DFT results

rhombohedral Pt$_6$Co$_7$ (R$\bar{3}$m), (10$\bar{1}$1) surface plane, 8.1 Å thick film by DFT (PBEsol) => total magnetic moment per atom 1.2 μB/atom
orthorhombic Ni$_{10}$Si$_2$Se$_3$S (Amm2) by r2SCAN+D3(BJ) => atomic volume 14 A^3/atom
V2GaC (R-3m), (11-20) surface, 5.8 Å film by BLYP => N(E) within ~0.2 eV of E$_F$ 0.710 states/eV per atom
trigonal RhCsSe$_2$ (P$\bar{3}$m1), (11$\bar{2}$0) surface plane, 9.7 Å thick film by r2SCAN+D3(BJ)-ATM => calculated minimum direct energy gap 0.452 eV
orthorhombic Pb$_3$SeTe$_2$ (Immm), (001) surface plane, 13.4 Å thick film by MGGAC => calculated minimum direct energy gap 0.995 eV
cubic MoW$_2$Ta (F$\bar{4}$3m) by TM => N(E) within ~0.4 eV of E$_F$ 0.452 states/eV per atom
HgTe (P3221), V substituting for Hg, 1 in 12 by PBEsol+SOC => net magnetic moment of the simulation cell (spin only) 2.999 μ_B, max. atomic spin moment m$_s$ 2.478 μ_B, maximum magnitude of the site-projected orbital moment 0.050 μ_B
tetragonal NiCo$_2$Fe (P4mm), (110) surface plane, 5.2 Å thick film by hybrid DFT (HSE06) => work function φ 4.4 eV
trigonal TiW$_2$Si$_2$C$_5$ (P3m1), Sb substitutional on Si (site 2 of 2), 1 out of 8 by DFT (PBEsol) => N(E) within ~0.4 eV of E$_F$ 0.388 states/eV per atom
orthorhombic PbO (Pnma), nanosheet, 2-layer stack by LAK => electron affinity 2.2 eV
tetragonal Au$_4$Pt$_5$ (I4/mmm) by DFT (PBEsol) => N(E) within ~0.4 eV of E$_F$ 0.999 states/eV per atom
In2PSb (P1), Ge substituting for Sb (site 2 of 2), 1 in 9 by DFT (r2SCAN) => cell length a 6.191 angstrom, cell parameter along the b axis 7.566 angstrom, c-axis length 8.786 angstrom, average distance from the impurity site to the 4 nearest atoms 2.630 angstrom, per-atom volume change ΔV/V$_0$ -1.131 %
orthorhombic ordered In$_{0.5}$Ga$_{0.5}$As (Pmm2), neutral As antisite on the Ga site (site 1 of 2), 24-atom supercell, referenced to the pure elements by hybrid DFT (HSE06) (remark: doubtful: it includes the strain energy of another functional's geometry) => defect formation enthalpy ΔH$_f$ 2.3 eV
Mg2TaN3 (C2/m), (010) surface, 9.2 Å film by HISS+SOC => calculated minimum direct energy gap 1.957 eV
monoclinic TaZr$_4$S$_{10}$ (C2/m), nanosheet, 2-layer stack by r2SCAN+D3(BJ) => work function φ 5.4 eV
trigonal Zn$_2$BaSb$_2$ (P$\bar{3}$m1) by DFT (PBEsol) => formation energy -0.5 eV/atom
triclinic Nb$_2$CuO$_6$ (P$\bar{1}$) by DFT (r2SCAN) (remark: not the ground state) => max. atomic spin moment m$_s$ 0.692 μ_B
orthorhombic IrLa$_3$O$_7$ (Cmcm) by DFT (PBEsol) => cell length a 11.13 angstrom, cell parameter along the b axis 7.406 angstrom, c-axis length 7.566 angstrom, ρ 7.677 g/cc, average nearest-neighbour interatomic distance 2.134 angstrom, avg. distance from Ir to its 6 NNs 1.978 angstrom [measured: a = 11.21, b = 7.498, c = 7.611 Å (single crystal, single-crystal X-ray diffraction, on the paper's own axes)]
monoclinic Nb$_3$HfCN$_2$ (C2), B substitutional on C, 1 out of 5 by DFT (r2SCAN) => N(E) within ~0.4 eV of E$_F$ 0.375 states/eV per atom
tetragonal GaLa$_5$Se$_4$ (I4/m) by hybrid DFT (HSE06) => N(E) within ~0.2 eV of E$_F$ 0.343 states/eV per atom
NaRhS2 (P-3m1), (10-10) surface, 9.3 Å film by DFT (PBEsol) => γ$_{surf}$ 0.8 J/m^2
monoclinic Sc$_5$SiS$_5$ (C2/m) by DFT (PBEsol) => N(E) within ~0.4 eV of E$_F$ 0.212 states/eV per atom
tetragonal Ni$_8$Pt (I4/mmm) by MEAM (force field) => bulk modulus K 195 GPa
tetragonal Si$_5$CGe$_4$ (I$\bar{4}$), neutral missing C atom, cell size N$_{atoms}$ = 40 by DFT (r2SCAN) => avg. 1NN radial relaxation around the defect (+ outward, − inward) -0.181 angstrom, maximum change in position of a host atom 0.263 angstrom
hexagonal ScYB$_4$ (P6/mmm), neutral interstitial C, cell size N$_{atoms}$ = 24 by TM => N(E) within ~0.4 eV of E$_F$ 0.283 states/eV per atom
MoO$_3$-II (P2$_1$/m), Cd substitutional on Mo, 1 out of 8 by hybrid DFT (HSE06) (remark: doubtful: it includes the strain energy of another functional's geometry) => ΔE$_{sub}$ 10.5 eV
orthorhombic Ga$_2$ZnPd$_4$Sc (Immm) by MS1 (remark: doubtful: it includes the strain energy of another functional's geometry) => formation energy -0.7 eV/atom
Pu2Zn3Ga (R-3m) by DFT (r2SCAN) => atomic volume 19 A^3/atom
tetragonal ZnNi$_5$Sc$_4$ (P4/mmm) by DFT (PBEsol) => calculated bandgap energy 0.0 eV
trigonal Cu$_5$Ni (P$\bar{3}$m1), (10$\bar{1}$0) surface plane, 4.3 Å thick film by hybrid DFT (HSE06) (remark: doubtful) => work function φ 4.4 eV
tetragonal Sn$_2$LaSb (P4/mmm) by hybrid DFT (HSE06) => N(E) within ~0.4 eV of E$_F$ 0.500 states/eV per atom
monoclinic W$_2$TaS$_6$ (Cm), nanosheet, 2-layer stack by EV93 => work function φ 5.3 eV